compound; symmetry; case; theory; remark; result; experiment
PrNi2Sb2; P4/nmm, #129; -; r2SCAN; -; heat of formation -0.69 eV atom⁻¹; -
NbRh2; Cmmm; interstitial He; r2SCAN; in a cell of 24 atoms; "E_bind (single He interstitial) -4.06 eV; volume change on inserting one He atom 8.2 Å³"; -
Si2BAs; I-42d, #122; fluorine in an interstitial position; the study of a defect (r2SCAN, against HSE06's band edges); -; "defect formation energy (DFE) with EF at the center of the band gap, under defect-favoring growth conditions 3.10 eV; interstitial E_f at EF = Eg/2 (elemental chemical potential) -1.12 eV"; -
FeCo6Ga3; P21/m, #11; (10-2) surface; r2SCAN; -; "DFT-r2SCAN H2O adsorption energy -0.49 eV; DFT-r2SCAN NH3 adsorption energy -0.80 eV; r2SCAN adsorption energy difference (H2O minus NH3) 0.31 eV"; -
BiZrO4; P-1, #2; -; r2SCAN; -; "G 43 GPa; Young's modulus 114 GPa"; -
GdMgIn; P-62m, #189; -; r2SCAN+rVV10; -; V/N 25.6 A^3/atom; -
YIr2Si2; I4/mmm, #139; -; r2SCAN; -; heat of formation -1.18 eV atom⁻¹; -
NiVF6; R-3, #148; (01-12) surface; HSE06, as a correction to r2SCAN+rVV10; about 0.6 eV more on a face of like energy; "ionisation potential at the HSE06 level 9.16 eV; HSE06 electron affinity 5.84 eV"; -
Ba3ZnIn; Cmcm; (010) surface; RPBE; -; RPBE-calculated nitrogen adsorption energy ΔE_N* -0.01 eV; -
Ba8Bi5S; I-4, #82; -; r2SCAN+rVV10; -; heat of formation -1.34 eV atom⁻¹; -
Mn2Pd7Au3; Fmmm, #69; (012) surface; r2SCAN; -; surface energy σ 1.48 J m⁻²; -
K16GeSi7Se8S16; Cm, #8; -; r2SCAN+rVV10; -; magnetic moment 0.00 Bohr magnetons per atom; -
Mg4Sn4O11; P1, #1; neutral missing oxygen atom, in the oxygen-rich limit; r2SCAN; -; formation enthalpy 3.52 eV; -
Ga3AlO6; Cm, #8; -; HSE06; -; magnetic moment 0.00 Bohr magnetons per atom; -
Mg2Pd10H; Cmm2, #35; -; r2SCAN; -; "mass per unit volume 8.75 g cm⁻³; energy relative to competing phases 226 meV/atom; cohesion energy 3.71 eV atom⁻¹; D(EF) 0.87 per eV per atom"; -
AlAs; -; -; r2SCAN+rVV10; -; "G 45 GPa; Young's modulus 112 GPa"; shear modulus = 42.4 GPa, Young's modulus = 116 GPa
K2CuP4O12; Cc, #9; -; r2SCAN; the magnetic order is undecided; "maximum local magnetic moment 0.75 μ_B; magnetic polarization J 0.04 T; energy of the lowest non-ferromagnetic order relative to the ferromagnetic state 0.0 meV per magnetic atom"; -
Bi2GeO5; Cmc21, #36; (310) surface; r2SCAN+rVV10; -; "electron affinity χ from a semilocal functional 3.84 eV; ionization potential (semilocal DFT) 6.79 eV"; -
SrPdCu; Imma; (013) surface; r2SCAN; -; electron work function 2.72 eV; -
Sc5As4Se; Immm, #71; -; r2SCAN+rVV10; -; "mass per unit volume 4.94 g cm⁻³; energy relative to competing phases 3 meV/atom; cohesion energy 5.30 eV atom⁻¹; D(EF) 0.20 per eV per atom"; -
chalcopyrite CuInS2; -; (102) surface; r2SCAN+rVV10; -; surface energy σ 0.71 J m⁻²; -
LuNi4B; P6/mmm, #191; (20-21) surface, spin-restricted; RPBE; -; surface energy σ 1.85 J m⁻²; -
defect chalcopyrite MnGa2S4; -; -; r2SCAN; -; V/N 21.9 A^3/atom; MnGa2S4 (C2/c): volume = 20.77 Å³/atom (diffraction)
KGd(CO3)2; P3m1; -; HSE06; -; computed bandgap 5.50 eV; -
YSc2Te; Cmcm; -; r2SCAN; -; "mass per unit volume 4.96 g cm⁻³; energy relative to competing phases 46 meV/atom; cohesion energy 4.34 eV atom⁻¹; D(EF) 0.77 per eV per atom"; -
Ga4Sb3As; I-42m, #121; -; HSE06; -; computed lowest direct bandgap 0.88 eV; GaAs0.25Sb0.75 (alloy, F-43m): band gap = 0.68 eV (polycrystal, 300 K, optical)
CaMnO3; Pnma, #62; -; r2SCAN; -; bulk modulus 199 GPa; bulk modulus = 173.4 GPa (orthorhombic perovskite, powder, synchrotron XRD in diamond anvil cell)
Tl2SrTe2; R-3m, #166; -; r2SCAN+rVV10; -; bulk modulus 26 GPa; -
TiNbSbO6; Pna21, #33; -; r2SCAN; -; V/N 12.9 A^3/atom; -
RhSn6Ir3S6; R-3, #148; neutral missing sulfur atom; r2SCAN; -; vacancy-induced change in total magnetic moment 0.00 μ_B; -
L12 TiAl3; Pm-3m, #221; pH: 7; a Pourbaix diagram (r2SCAN, with tabulated energies of ions and oxides); -; "Pourbaix decomposition energy at pH 7 and 1.23 V 8.08 eV atom⁻¹; fraction of atoms, not counting oxygen and hydrogen, that pass into solution or the gas phase at pH 7 and a potential of 1.23 V 0.00 %; V(O-containing solid products)/V(parent) at pH 7, E = 1.23 V 2.8"; -
AcAs5; P21/m, #11; (100) surface; PET-MAD; -; non-dissociative CH4 adsorption energy for structures optimised and evaluated with a machine-learning interatomic potential -0.45 eV; -